Heusler DyPd2In: theory against experiment

### Lattice constant a
| source | value | notes |
|---|---|---|
| PBEsol | 6.693 Å | calculated |
| lab | 6.72 Å | - |

### Volume
| source | value | notes |
|---|---|---|
| PBEsol+U | 19.04 Å³/atom | calculated |
| PBEsol | 18.74 Å³/atom | calculated |
| SevenNet-0 (machine-learned potential) | 19.68 Å³/atom | calculated |
| GAM | 20.97 Å³/atom | calculated |
| r2SCAN | 19.14 Å³/atom | calculated |
| PBE | 19.63 Å³/atom | calculated |
| MACE-MPA-0 (machine-learned potential) | 19.68 Å³/atom | calculated |
| lab | 18.97 Å³/atom | diffraction |